Computed values

| compound | space group | system | functional | remark | result | experimental value |
|---|---|---|---|---|---|---|
| AsAuCs2 | No. 63 | neutral vacancy on the Cs sublattice (V_Cs), 32-atom cell | r²SCAN | doubtful: the moment doesn't fit the electron count, so bands are partly filled on this k-mesh | theoretical largest energy gap near the Fermi level 1.112 eV; theoretical occupied-unoccupied gap 0.000 eV | - |
| Ba2LaNbO6 | R-3 | neutral Ba vacancy, 30-atom cell | HSE | - | theoretical largest energy gap near the Fermi level 4.682 eV; theoretical occupied-unoccupied gap 4.682 eV | - |
| As2CuGa3Se2 | No. 115 | - | r2SCANh | - | theoretical largest energy gap near the Fermi level 0.932 eV; theoretical occupied-unoccupied gap 0.932 eV | - |
| α-CaB2H8 | Fddd | neutral Ca interstitial, 44-atom cell | HSE | - | theoretical largest energy gap near the Fermi level 5.500 eV; theoretical occupied-unoccupied gap 0.000 eV; net spin magnetization integrated over the cell 0.000 Bohr magnetons; largest local spin magnetic moment μ_spin 0.000 Bohr magnetons | - |
| alpha-Zn3P2 | P42/nmc | V substituting for Zn (site 3 of 3), 1 in 24 | evGW0@r2SCAN | doubtful | theoretical largest energy gap near the Fermi level 0.441 eV; theoretical occupied-unoccupied gap 0.441 eV | undoped Zn3P2 (P42/nmc): band gap 1.51 eV (300 K) |
| MgO6Zn5 | No. 3 | - | HSE | - | theoretical largest energy gap near the Fermi level 2.808 eV; theoretical occupied-unoccupied gap 2.808 eV | - |
| Mg3Nb6O11 | No. 164 | - | HSE | - | theoretical largest energy gap near the Fermi level 1.230 eV; theoretical occupied-unoccupied gap 1.230 eV | - |
| ilmenite-type ZnGeO3 | R-3 | - | LDA | - | theoretical largest energy gap near the Fermi level 2.466 eV; theoretical occupied-unoccupied gap 2.466 eV | - |
| Bi2O2Te (bismuth oxytelluride) | No. 139 | Hf at the Bi position (Hf_Bi), 1 in 10 | HSE | - | theoretical largest energy gap near the Fermi level 0.525 eV; theoretical occupied-unoccupied gap 0.000 eV | - |
| Ca3O4Zn | No. 31 | neutral vacancy on the O sublattice (V_O) (site 2 of 3), 32-atom cell | GW (G0W0 from PBEsol) | - | theoretical largest energy gap near the Fermi level 2.509 eV; theoretical occupied-unoccupied gap 2.509 eV | - |
| AgLiO4S | No. 82 | Hg at the Ag position (Hg_Ag), 1 in 5 | TASK | - | theoretical largest energy gap near the Fermi level 3.035 eV; theoretical occupied-unoccupied gap 1.385 eV | - |
| LiNbO3-type magnesium metatitanate | - | - | DD-r2SCANH | - | theoretical largest energy gap near the Fermi level 5.834 eV; theoretical occupied-unoccupied gap 5.834 eV | MgTiO3 (R-3): band gap 3.7 eV (298 K) |